Simulation summary

HSE06 run on AlCuO2 (space group No. 122) finished: volume per atom = 11.0 Å^3/atom [experiment: AlCuO2 (R-3m): volume = 10.04 Å³/atom (diffraction)]